First-principles data

Calculations on SrMgZnF6 (space group P312, #149) (ε_biax = -0.5% in the (0001) plane) with DFT-r2SCAN yield an atomic volume of 14 Å^3/atom.
Calculations on NbFe2Al (space group P4/mmm) with DFT-r2SCAN yield a minimum optical phonon frequency ω_min at the Γ point (imaginary modes negative) of 177.5 cm⁻¹.
With DFT-PBEsol, we obtain for KFeAlH6 (space group P312, #149) (remark: without LO-TO splitting) a highest Γ-point phonon frequency of 1866 cm⁻¹.
Calculations on Pd2CoSn (space group F-43m, #216) with DFT-r2SCAN yield a density of electronic states g(E) within roughly 0.2 eV on either side of the Fermi level of 0.458 states/eV per atom, an avg. Fermi velocity vF of 7.965 10⁵ m/s, a spin polarization near the Fermi level of -23.15 % and a largest local magnetic moment (spin contribution) of 1.931 μ_B.
With DFT-r2SCAN, we obtain for NaCuSe (space group Cmme, #67) (ε_biax = -1% in the (001) plane) (remark: doubtful: it relaxed to a cell whose proportions differ from the given one's by over 8%) a calculated band gap of 2.1 eV.
With DFT-PBEsol, we obtain for AgMnF3 (space group Pm-3m, #221) a density of electronic states g(E) within roughly 0.2 eV on either side of the Fermi level of 0.206 states/eV per atom, a spin polarization near the Fermi level of 69.27 %, a Voigt–Reuss–Hill shear modulus of 17.11 GPa, a VRH Young's modulus of 48.07 GPa, a C11 of 123.8 GPa and a C12 of 64.12 GPa.
With PET-OMat-S (machine-learned potential), we obtain for Sn4S2SeTe (space group R3m, #160) an enthalpy of formation of -0.4 eV atom⁻¹.
Calculations on VWCr4 (space group Pmma, #51) with PET-OMat-S (machine-learned potential) (remark: without LO-TO splitting) yield a highest Γ-point phonon frequency of 428 cm⁻¹.
With DFT-HSE06, we obtain for AgInSnTe4 (space group I-4, #82) an enthalpy of formation of -0.3 eV atom⁻¹.
Calculations on Hf2Mo (space group C2/m, #12) with DFT-r2SCAN yield a volumetric mass density of 12.75 g/cm^3, a mean nearest-neighbour (NN) spacing of 2.757 angstrom, a lattice parameter a of 10.19 angstrom, a unit-cell parameter b of 4.742 angstrom, a lattice parameter c of 5.892 angstrom and a ∠(a, c) of the conventional cell of 124.0 degrees.
Calculations on C10H14MgN4O8 (space group P-1) (+0.75% biaxial strain in the (001) plane) with HSE06+D3 yield a lattice parameter a of 5.295 angstrom, a unit-cell parameter b of 7.341 angstrom, a lattice parameter c of 9.462 angstrom, a volumetric mass density of 1.647 g/cm^3, a mean nearest-neighbour (NN) spacing of 1.140 angstrom and a shortest H–neighbor distance in the first coordination shell of 0.973 angstrom.
With DFT-HSE06, we obtain for Ca2Ta2O7 (space group Fd-3m) (+1% uniaxial strain along [110]) a volumetric mass density of 6.432 g/cm^3, a mean nearest-neighbour (NN) spacing of 2.052 angstrom, a shortest O–neighbor distance in the first coordination shell of 1.969 angstrom, a distance from O to its farthest first-shell neighbor of 2.269 angstrom and an average strain perpendicular to the loading direction of -0.223 %.
With DFT-r2SCAN, we obtain for Ta2CoPt2CuAl2 (space group P-4m2, #115) (remark: doubtful) a lattice parameter c of 6.036 angstrom.
With HISS, we obtain for Zr2Nb2Si3 (space group C2/m, #12) a density of electronic states g(E) within roughly 0.2 eV on either side of the Fermi level of 0.253 states/eV per atom.
With DFT-HSE06, we obtain for ZrInAl2 (space group P4/mmm) a K0 of 98 GPa.
Calculations on TlZnSbBr6 (space group P312, #149) with DFT-PBEsol yield a direction-averaged hole mass mh (harmonic mean) of 2.481 m_e, a Voigt–Reuss–Hill shear modulus of 6.18 GPa, a VRH Young's modulus of 16.61 GPa, a C11 of 34.09 GPa and a C12 of 20.02 GPa.
With DFT-PBEsol, we obtain for HgPbS (space group P3m1, #156) a calculated direct band gap of 1.092 eV.
With rev-vdW-DF2, we obtain for Ga7AlSe5S3 (space group P3m1, #156) an atomic volume of 24 Å^3/atom.
Calculations on Y2CoNi4Si3 (space group P-4m2) with DFT-r2SCAN yield a density of electronic states g(E) within roughly 0.2 eV on either side of the Fermi level of 0.626 states/eV per atom, a spin polarization near the Fermi level of -10.75 % and a largest local magnetic moment (spin contribution) of 1.933 μ_B.
With DFT-r2SCAN, we obtain for BaSrRu2O6 (space group Imm2, #44) (-0.75% strain applied along the [001] axis) an atomic volume of 13 Å^3/atom.
With LAK, we obtain for Ni3Sn (space group P63/mmc, #194) (pressurized to 2 GPa) a calculated band gap of 0.0 eV. When Ni3Sn (P63/mmc) at ambient pressure is measured, the band gap is 0 eV (metallic, no gap).
Calculations on Rh8Ge (space group I4/mmm, #139) with DFT-PBEsol yield a minimum optical phonon frequency ω_min at the Γ point (imaginary modes negative) of 115.5 cm⁻¹.
Calculations on Ir3AgCu2 (space group P3m1, #156) (in the Co3AgCu2 lattice) with mBEEF yield a density of electronic states g(E) within roughly 0.2 eV on either side of the Fermi level of 0.674 states/eV per atom.
With DFT-r2SCAN, we obtain for Zr7C3N4 (space group R-3m, #166) ([11-20] axis strained by -1.5%, remaining dimensions unchanged) a mean nearest-neighbour (NN) spacing of 2.282 angstrom, a shortest C–neighbor distance in the first coordination shell of 2.274 angstrom and a distance from C to its farthest first-shell neighbor of 2.354 angstrom.
With WC, we obtain for Sc2Co3Al (space group P63/mmc) (remark: doubtful: it includes the strain energy of another functional's geometry) an enthalpy of formation of -0.5 eV atom⁻¹.
Calculations on MnFe (space group Cmmm) (-2.4% biaxial strain in the (010) plane) with DFT-r2SCAN (remark: doubtful: it relaxed to a cell whose proportions differ from the given one's by over 8%) yield a magnetic moment per atom of 3.2 μB/atom.
With DFT-PBEsol, we obtain for cobalt digermanide (space group Cmce, #64) (ε_biax = +1.5% in the (100) plane) a calculated band gap of 0.0 eV. Experiment gives unstrained CoGe2 (phase not stated) a band gap of 0 eV (metallic, no gap).
Calculations on HfZr4Zn5 (space group P4/mmm, #123) with DFT-HSE06 yield a calculated band gap of 0.0 eV.
Calculations on Cs3MoO3H3 (space group R3, #146) with WC yield a conduction-band effective mass of 1.06 m_e.
Calculations on Pt5PdCo6 (space group Immm, #71) (+2.4% biaxial strain in (001), no Poisson relaxation) with EAM (force field) yield a mean in-plane normal stress in the tension-positive convention of 10.89 GPa.
With revTPSS, we obtain for In2GaAlN4 (space group Amm2, #38) (-1% strain applied along the [100] axis) a strain-induced change in total energy of 0.960 meV/atom and a uniaxial normal stress (compression negative) of -2.007 GPa.
Calculations on TiPtSn (space group P63/mmc, #194) with WC (remark: doubtful: it includes the strain energy of another functional's geometry) yield an enthalpy of formation of -0.6 eV atom⁻¹.